First-principles data

According to DFT (PBE), BaMnSb$_2$ [I4/mmm] (remark: not the ground state) has a lattice constant a of 4.488 Å, a lattice constant c of 24.55 Å, a density of 5.854 g/cm³, a mean distance to the nearest neighbour of 3.065 Å, a shortest distance from Sb to its first shell of neighbours of 2.740 Å and a longest distance from Sb to its first shell of neighbours of 3.174 Å. In the lab, it shows a = 4.53, c = 24.34 Å (diffraction).
According to DFT (PBE), orthorhombic PdGe (uniaxial strain ε = -0.5% along [100]) has a lattice constant a of 5.805 Å, a lattice constant b of 3.604 Å, a lattice constant c of 6.325 Å, a density of 8.988 g/cm³, a mean distance to the nearest neighbour of 2.515 Å and a shortest distance from Ge to its first shell of neighbours of 2.515 Å. As measured, PdGe (Pnma) has a = 5.782, b = 3.481, c = 6.259 Å (diffraction, on the paper's own axes).
According to PBE+U, FeZn3Cr8O16 [Pmm2] has a lattice constant a of 6.024 Å, a lattice constant b of 6.030 Å and a lattice constant c of 8.423 Å.
According to DFT (PBE), ordered Ta$_{0.5}$Nb$_{0.5}$C [R$\bar{3}$m] (biaxially strained by +3% in the (0001) plane) has a lattice constant a of 3.262 Å, a lattice constant c of 15.21 Å, a density of 10.58 g/cm³, a mean distance to the nearest neighbour of 2.265 Å, a shortest distance from Ta to its first shell of neighbours of 2.259 Å and a longest distance from Ta to its first shell of neighbours of 2.259 Å.
At the r2SCAN meta-GGA level, Ag$_2$CoAl [P3m1] (P = 2.5 GPa) shows a lattice constant a of 2.810 Å, a lattice constant c of 8.635 Å, a density of 8.482 g/cm³, a mean distance to the nearest neighbour of 2.581 Å and a mean distance from the Co site to its 3 nearest neighbours of 2.430 Å.
At the DFT (PBEsol) level, MoAl$_2$ [I4/mmm] shows a lattice constant a of 3.214 Å, a lattice constant c of 8.782 Å, a density of 5.487 g/cm³ and a mean distance to the nearest neighbour of 2.672 Å.
According to DFT (PBEsol), GeHfSiO6 [P1] has a lattice constant a of 4.937 Å, a lattice constant b of 5.516 Å, a lattice constant c of 5.822 Å, a density of 4.359 g/cm³ and a mean distance to the nearest neighbour of 1.698 Å.
At the DFT (PBEsol) level, AgCuS [P4/nmm] shows a lattice constant a of 3.907 Å, a lattice constant c of 6.005 Å, a density of 7.371 g/cm³, a mean distance to the nearest neighbour of 2.465 Å, a shortest distance from Ag to its first shell of neighbours of 2.554 Å and a longest distance from Ag to its first shell of neighbours of 2.825 Å. Experimentally, AgCuS (stromeyerite, Cmcm) has a density of 6.26 g/cm³.
At the DFT (PBEsol) level, Pt$_4$TiSi$_3$ [Pm] shows a lattice constant a of 5.747 Å, a lattice constant b of 3.675 Å, a lattice constant c of 5.842 Å, a density of 12.31 g/cm³, a mean distance to the nearest neighbour of 2.412 Å and a β of the conventional cell of 93.93 °.
At the PBE+U level, Eu2Ni3Ge2 [Pmma] shows a lattice constant a of 9.180 Å, a lattice constant b of 4.057 Å and a lattice constant c of 7.306 Å.
At the DFT (PBEsol) level, GeSc$_2$SeTe$_3$ [Imm2] (uniaxial strain ε = -1.5% along [001]) shows a lattice constant a of 5.707 Å, a lattice constant b of 5.730 Å, a lattice constant c of 11.28 Å, a density of 5.619 g/cm³, a mean distance to the nearest neighbour of 2.771 Å and a shortest distance from Se to its first shell of neighbours of 2.660 Å.
According to DFT (PBEsol), GaAlAsP [Pm] (uniaxial strain ε = -3% along [010]) has a lattice constant a of 5.637 Å, a lattice constant b of 3.815 Å, a lattice constant c of 7.872 Å, a density of 3.975 g/cm³, a mean distance to the nearest neighbour of 2.377 Å and a shortest distance from As to its first shell of neighbours of 2.414 Å.